{"formula": "AlHfNbO6 (100)", "sg": "#102", "case": "4.7 Å film", "xc": "rMS-RPBEl", "electron affinity [eV]": 3.80}
{"formula": "La3Rh4Ga2 (010)", "sg": "#12", "case": "6.3 Å film", "xc": "DFT-r2SCAN", "mean distance to the nearest neighbour [Å]": 2.543, "distance between the film's outermost nuclei [Å]": 4.607, "shortest distance between two atoms [Å]": 2.409}
{"formula": "YInBi2", "sg": "P4/mmm", "case": "(110) surface, 11.8 Å film", "xc": "WC", "remark": "doubtful: it includes the strain energy of another functional's geometry", "surface energy [J/m²]": 0.52}
{"formula": "AuAg8 (100)", "sg": "#139", "case": "8.6 Å film", "xc": "vdW-DF", "work function [eV]": 3.98}
{"formula": "Ba2MgF6 (10-10)", "sg": "#164", "case": "9.9 Å film", "xc": "HSE12+SOC", "remark": "doubtful: it includes the strain energy of another functional's geometry", "surface energy [J/m²]": 0.60}
{"formula": "Ag2MoBr6", "sg": "#148", "xc": "r2SCAN+rVV10", "formation energy [eV per atom]": -0.77}
{"formula": "hexagonal iron germanide (10-11)", "case": "7.7 Å film", "xc": "DFT-HSE06", "density of states within about 0.2 eV of the Fermi level [states/eV per atom]": 0.260, "spin polarisation near the Fermi level [%]": -8.23, "largest spin moment on one atom [μB]": 2.757}
{"formula": "MgAu5Bi", "sg": "#123", "case": "neutral gold vacancy (VAu) (10-fold site), 28-atom cell, from the pure elements", "xc": "DFT-HSE06", "remark": "doubtful: it includes the strain energy of another functional's geometry", "formation energy [eV]": 0.75}
{"formula": "SrPtO3", "sg": "Cmcm", "xc": "DFT-PBEsol", "elastic Debye temperature [K]": 412.3}
{"formula": "ZrInSn", "sg": "#63", "xc": "DFT-PBEsol", "elastic Debye temperature [K]": 308.3}
{"formula": "Sr5InGe2", "sg": "Fmmm", "case": "neutral Ge-on-In antisite, 32-atom cell", "xc": "r2SCAN+D3(BJ)-ATM", "density of states within about 0.4 eV of the Fermi level [states/eV per atom]": 0.669}
{"formula": "wolframite-type indium vanadate", "sg": "#13", "case": "gallium substitutional on vanadium (Ga_{V}), 1 in 4", "xc": "GW (G₀W₀@r2SCAN)", "calculated gap between filled and empty levels [eV]": 0.958}
{"formula": "LiCN4H2O", "case": "free-standing 2D crystal", "xc": "DFT-HSE06", "electron affinity [eV]": 0.76}
{"formula": "Ga3SeS2", "sg": "#8", "case": "free-standing 2D crystal, 2 layers", "xc": "HISS", "remark": "doubtful", "mean electron effective mass [electron masses]": 0.58}
{"formula": "hexagonal perovskite Ba5Ta4O15", "case": "hydrogen substitutional on oxygen (HO) (site 3 of 3), 1 in 15", "xc": "DFT-HSE06", "calculated widest gap near the Fermi level [eV]": 3.856, "calculated gap between filled and empty levels [eV]": 0.000, "net spin moment of the cell [μB]": 1, "largest spin moment on one atom [μB]": 0.297, "observed": "undoped Ba5Ta4O15 (P-3m1): band gap = 3.98 eV (powder, UV-vis diffuse reflectance)"}
{"formula": "Ga3AlPAs3", "sg": "Pc", "case": "neutral Ga interstitial, 32-atom cell", "xc": "DFT (LDA)", "calculated gap between filled and empty levels [eV]": 0.000}
{"formula": "IrP2", "sg": "P21/c", "xc": "PET-OMAD-S (machine-learned potential)", "formation energy [eV per atom]": -0.79}
{"formula": "RuCo2NiAl4", "sg": "#123", "case": "neutral interstitial nitrogen atom (N_{i}), 32-atom cell", "xc": "OFR2", "density of states within about 0.4 eV of the Fermi level [states/eV per atom]": 0.431}
{"formula": "W2Mo", "sg": "I4/mmm", "case": "(100) surface, 11.0 Å film", "xc": "PET-OMAD-S (machine-learned potential)", "surface energy [J/m²]": 4.06}
{"formula": "MgScPt", "sg": "#62", "case": "neutral platinum vacancy (VPt), 24-atom cell", "xc": "DFT-HSE06", "density of states within about 0.4 eV of the Fermi level [states/eV per atom]": 0.520}
{"formula": "ScHf2Rh4Zn (10-10)", "sg": "#166", "case": "3.9 Å film", "xc": "MACE-MPA-0 (machine-learned potential)", "surface energy [J/m²]": 1.76}
{"formula": "ScAgGa", "sg": "#194", "xc": "DFT-HSE06", "density of states within about 0.2 eV of the Fermi level [states/eV per atom]": 0.468}
{"formula": "V3WAl2C2 (11-20)", "sg": "#156", "case": "7.3 Å film", "xc": "DFT-r2SCAN", "surface energy [J/m²]": 2.92}
{"formula": "MgIr2Sn2", "sg": "Pmmn", "case": "neutral Mg vacancy, 30-atom cell", "xc": "DFT-PBEsol", "density of states within about 0.4 eV of the Fermi level [states/eV per atom]": 0.426}